First-principles data

formula & space group & method & remark & atomic volume [Å3/atom] & observed \\
\hline
delafossite AgInO2 & R-3m & AM05 & - & 15 & volume 14.63 Å³/atom (diffraction) \\
molybdenum tribromide & Pmmn, orthorhombic & revTPSS & it relaxed far from the starting structure & 45 & volume 28.53 Å³/atom (diffraction) \\
1T-zirconium disulfide & - & PBE0 & - & 26 & - \\
CeTl2P2S7 & P21/c, monoclinic & r²SCAN+D3 & D3 may have made this false & 25 & volume 25.06 Å³/atom (175 K, diffraction) \\